First-principles data

crystal & space group & case & method & remark & top zone-centre optical mode [cm-1] & experimental value \\
\hline
Hf$_{5}$Pt$_{3}$ & P-4m2, #115 & cell parameters taken from Ti$_{5}$Pt$_{3}$ & r2SCAN & without LO-TO splitting & 277 & - \\
Ti$_{3}$WCu$_{2}$ & P4/mmm, #123 & - & PBEsol & without LO-TO splitting & 272 & - \\
PdZn$_{2}$ & Fm-3m, #225 & cell parameters taken from PdAl$_{2}$ & PBEsol & without LO-TO splitting & 184 & - \\
SiP & C2/m, #12 & uniaxial strain ∥ [010]: +3% & HSE06+D3(BJ) & without LO-TO splitting & 568 & unstrained SiP (Cmc21): highest zone-centre phonon 554 cm⁻¹ (polarised Raman) \\